Simulation summary

TaSeS [R3m], R3m order with 30% unlike pairs
functional: r2SCAN+D3(BJ)
cell parameter a: 3.383 angstrom
c-axis lattice parameter: 75.09 angstrom
density: 7.816 g/cm^3
average distance from each atom to its closest neighbor: 2.530 angstrom

YCl3 [Pmmn]
functional: HSE06+D3
cell parameter a: 3.599 angstrom
cell parameter along the b axis: 6.951 angstrom
c-axis lattice parameter: 9.263 angstrom
density: 2.798 g/cm^3
average distance from each atom to its closest neighbor: 2.651 angstrom
observed: YCl3 (C2/m): density = 2.67 g/cm³

Pb6CdS7 [I4/mmm]
functional: r²SCAN
cell parameter a: 4.201 angstrom
c-axis lattice parameter: 41.28 angstrom
density: 7.200 g/cm^3
average distance from each atom to its closest neighbor: 2.782 angstrom
smallest first-neighbour distance of cadmium: 2.613 angstrom
longest Cd–X distance (X = first-shell neighbor): 2.971 angstrom

BeCN2 [I-42d], under biaxial strain of -0.75% in the (001) plane
functional: HSE
cell parameter a: 7.700 angstrom
c-axis lattice parameter: 5.049 angstrom
density: 2.176 g/cm^3
average distance from each atom to its closest neighbor: 1.343 angstrom
smallest first-neighbour distance of carbon: 1.218 angstrom
longest C–X distance (X = first-shell neighbor): 1.218 angstrom

AgGa2PSe2 [I-4m2]
functional: HSE
cell parameter a: 3.921 angstrom
c-axis lattice parameter: 18.29 angstrom
density: 5.154 g/cm^3
average distance from each atom to its closest neighbor: 2.441 angstrom
smallest first-neighbour distance of phosphorus: 2.374 angstrom
longest P–X distance (X = first-shell neighbor): 2.374 angstrom

brownmillerite Sr2Fe2O5 [Pbcm]
functional: r²SCAN
cell parameter a: 5.426 angstrom
cell parameter along the b axis: 11.17 angstrom
c-axis lattice parameter: 16.01 angstrom
density: 5.023 g/cm^3
average distance from each atom to its closest neighbor: 2.026 angstrom
smallest first-neighbour distance of oxygen: 1.867 angstrom
observed: a = 5.551 Å (single crystal, 295 K, single-crystal synchrotron X-ray diffraction, on the paper's own axes)

CsCoS2 [Immm], under biaxial strain of -1.5% in the (100) plane
functional: r²SCAN
cell parameter a: 5.411 angstrom
cell parameter along the b axis: 7.072 angstrom
c-axis lattice parameter: 11.95 angstrom
density: 3.717 g/cm^3
average distance from each atom to its closest neighbor: 2.528 angstrom
smallest first-neighbour distance of cobalt: 2.207 angstrom

nitrogen oxychloride (NOCl) [Pnma], at 2 GPa
functional: HSE06+D3
cell parameter a: 4.989 angstrom
cell parameter along the b axis: 3.511 angstrom
c-axis lattice parameter: 11.47 angstrom
density: 2.164 g/cm^3
average distance from each atom to its closest neighbor: 1.549 angstrom
smallest first-neighbour distance of oxygen: 1.113 angstrom

Zr2PtS6 [C2/m], at 6 GPa
functional: r2SCAN+D3(BJ)
cell parameter a: 12.62 angstrom
cell parameter along the b axis: 3.559 angstrom
c-axis lattice parameter: 7.799 angstrom
density: 5.550 g/cm^3
average distance from each atom to its closest neighbor: 2.455 angstrom
avg. NN distance at the Zr site (6 neighbors): 2.527 angstrom

BaPbTa2O6 [P4/mmm]
functional: r²SCAN
cell parameter a: 4.073 angstrom
c-axis lattice parameter: 8.172 angstrom
density: 9.829 g/cm^3
average distance from each atom to its closest neighbor: 2.206 angstrom
smallest first-neighbour distance of tantalum: 2.035 angstrom
longest Ta–X distance (X = first-shell neighbor): 2.050 angstrom

YSi2 [Cmcm]
functional: r²SCAN
cell parameter a: 3.819 angstrom
cell parameter along the b axis: 16.84 angstrom
c-axis lattice parameter: 3.771 angstrom
density: 3.974 g/cm^3
average distance from each atom to its closest neighbor: 2.643 angstrom
observed: YSi2 (orthorhombic, distorted ThSi2 type, Imma): density = 4.5 g/cm³

TaTi2S2Se4 [Cm], under biaxial strain of -0.5% in the (001) plane
functional: r2SCAN+D3(BJ)
cell parameter a: 5.994 angstrom
cell parameter along the b axis: 10.38 angstrom
c-axis lattice parameter: 6.057 angstrom
density: 5.789 g/cm^3
average distance from each atom to its closest neighbor: 2.480 angstrom
smallest first-neighbour distance of tantalum: 2.428 angstrom

CoGaAl [P42/mmc], uniaxial [001] strain of +2%
functional: r²SCAN
cell parameter a: 4.059 angstrom
c-axis lattice parameter: 5.342 angstrom
density: 5.872 g/cm^3
average distance from each atom to its closest neighbor: 2.430 angstrom
smallest first-neighbour distance of cobalt: 2.430 angstrom
longest Co–X distance (X = first-shell neighbor): 2.671 angstrom

Sn5TeSe4 [C2/m], at 3 GPa
functional: GGA-PBEsol
cell parameter a: 13.86 angstrom
cell parameter along the b axis: 4.190 angstrom
c-axis lattice parameter: 10.22 angstrom
density: 6.655 g/cm^3
average distance from each atom to its closest neighbor: 2.922 angstrom
avg. NN distance at the Te site (6 neighbors): 3.056 angstrom

C2N2O6S2 [C2/c], at 6 GPa
functional: r2SCAN+D3(BJ)
cell parameter a: 6.324 angstrom
cell parameter along the b axis: 7.322 angstrom
c-axis lattice parameter: 10.92 angstrom
density: 2.794 g/cm^3
average distance from each atom to its closest neighbor: 1.347 angstrom

BaIrGa6 [P4/mmm]
functional: r²SCAN
cell parameter a: 4.403 angstrom
c-axis lattice parameter: 8.272 angstrom
density: 7.746 g/cm^3
average distance from each atom to its closest neighbor: 2.671 angstrom